Simulation summary

Compound & Symmetry & Case & Functional & Remark & Result & measured \\
\hline
triclinic InGa$_2$BP$_4$ & No. 1 & - & GFN1-xTB (tight binding) & doubtful: this method may have relaxed the cell to another structure than the given one & total-energy difference E − E(ordered Amm2) -31.95 meV per atom & - \\
orthorhombic intermetallic ZrTa$_3$Sn$_2$ & No. 42 & - & PET-OMAD-S (machine-learned potential) & - & Voigt–Reuss–Hill shear modulus 58.54 GPa; E$_{VRH}$ 155.3 GPa; Poisson's ratio (Hill) 0.327; speed of sound (longitudinal, polycrystalline) 4.325 km/s; transverse sound velocity v$_t$ of the polycrystalline aggregate 2.194 km/s; Debye temperature from elastic constants 270.5 K & - \\
hexagonal intermetallic ScAuGa & No. 187 & - & LDA & - & near-Fermi-level density of states (DOS, window half-width ≈ 0.2 eV) 0.659 states/eV per atom; mean magnitude of the group velocity on the Fermi surface 4.439 10⁵ m/s & - \\
Ti2NbB4 & Immm & - & PBEsol+DMFT & - & largest screened d-shell local moment in the paramagnetic phase 0.073 μB; largest instantaneous d-shell moment m$_{inst}$ 1.673 μB; quasiparticle mass enhancement 1.102 & - \\
CS2 & Cmce & at 4 GPa & r²SCAN+D3(BJ) & - & lowest zone-center optical phonon frequency (negative if imaginary) 73.46 cm-1 & - \\
orthorhombic CCl$_3$F & No. 62 & at 6 GPa & HSE06+D3 & - & theoretical min. direct gap 6.645 eV & - \\
rhombohedral Sn$_5$C$_4$O & No. 166 & - & PBEsol & - & bulk modulus B$_0$ 138 GPa & - \\
AgZnTe2 & Amm2 & - & PET-OMAD-S (machine-learned potential) & - & transverse sound velocity v$_t$ of the polycrystalline aggregate 1.232 km/s; Debye temperature from elastic constants 135.4 K & - \\
beta′-TaRu & - & - & r2SCAN & - & spectral reflectance at 589 nm 49.28 %; index of refraction n for 589 nm light 3.922; k (589 nm) 2.590; index of refraction n for 193 nm light 1.485 & - \\
RbBrI6 & R-3m & - & PBEsol & - & enthalpy of formation -0.7 eV atom⁻¹ & - \\
orthorhombic intermetallic Pt$_2$Ni$_3$IrAl$_6$ & No. 38 & - & PET-OMat-S (machine-learned potential) & - & lowest zone-center optical phonon frequency (negative if imaginary) 47.70 cm-1 & - \\
tetragonal intermetallic TiCrAl$_6$ & No. 123 & - & r2SCAN & doubtful & enthalpy of formation -0.3 eV atom⁻¹ & - \\
Ag & - & +1.5% biaxial strain in the (110) plane & SevenNet-0 (machine-learned potential) & - & volume 18 Å³ per atom & unstrained Ag (Fm-3m): volume = 17.05 Å³/atom (293 K, diffraction) \\
tetragonal TmAgSe$_2$ (thulium silver selenide) & No. 113 & - & MACE-MPA-0 (machine-learned potential) & - & bulk modulus B$_0$ 49 GPa & - \\
monoclinic SnGeS$_2$Se$_2$ & No. 8 & - & HSE06+D3 & - & lattice constant a 13.80 Å; unit cell dimension b 3.613 Å; c-axis length 6.266 Å; ρ$_{calc}$ 4.916 g/cm^3; mean nearest-neighbor separation 2.492 Å; lattice parameter β (conventional cell) 116.6 deg & - \\
orthorhombic intermetallic Ta$_5$Nb$_5$Mn$_2$ & No. 25 & Pmm2 order with 34% unlike pairs & r2SCAN & - & enthalpy of formation 0.1 eV atom⁻¹ & - \\
TiGeO4 & I-4 & - & MACE-MPA-0 (machine-learned potential) & - & bulk modulus B$_0$ 17 GPa & - \\
orthorhombic intermetallic FeCo$_2$Ni$_5$ & No. 65 & - & BEEF-vdW & - & near-Fermi-level density of states (DOS, window half-width ≈ 0.2 eV) 1.196 states/eV per atom; spin polarisation near the Fermi level -75.18 %; maximum spin magnetic moment on a single atom 2.645 μB & - \\
tetragonal intermetallic Mg$_4$CuGa & No. 97 & +2.4% biaxial strain in the (110) plane & r2SCAN & - & volume 19 Å³ per atom & - \\
orthorhombic intermetallic Hf$_{11}$Ru & No. 71 & -3.6% biaxial strain in the (010) plane & r2SCAN & doubtful & elastic strain energy 18.50 meV per atom & - \\
V4TaC5 & I4/m & - & LDA & doubtful: it includes the strain energy of another functional's geometry & enthalpy of formation -0.6 eV atom⁻¹ & - \\
orthorhombic InNbF$_8$ (indium niobium fluoride) & No. 38 & - & rev-vdW-DF2 & - & threshold energy for strong absorption (10 per micrometer) 4.827 eV; spectral reflectance at 589 nm 7.556 %; index of refraction n for 589 nm light 1.758; k (589 nm) 0.000; index of refraction n for 193 nm light 1.882; k (193 nm) 0.876 & - \\
cubic intermetallic WPt$_7$ & No. 225 & - & HSE06 & - & near-Fermi-level density of states (DOS, window half-width ≈ 0.2 eV) 1.010 states/eV per atom; Voigt–Reuss–Hill shear modulus 67.53 GPa; E$_{VRH}$ 188.1 GPa; C$_{11}$ 344.7 GPa; C$_{12}$ 266.5 GPa; C$_{44}$ 97.33 GPa & - \\
triclinic C$_{17}$H$_{22}$B$_{10}$ & No. 2 & at 4 GPa & rVV10 & doubtful & electron effective mass 2.79 m_e & - \\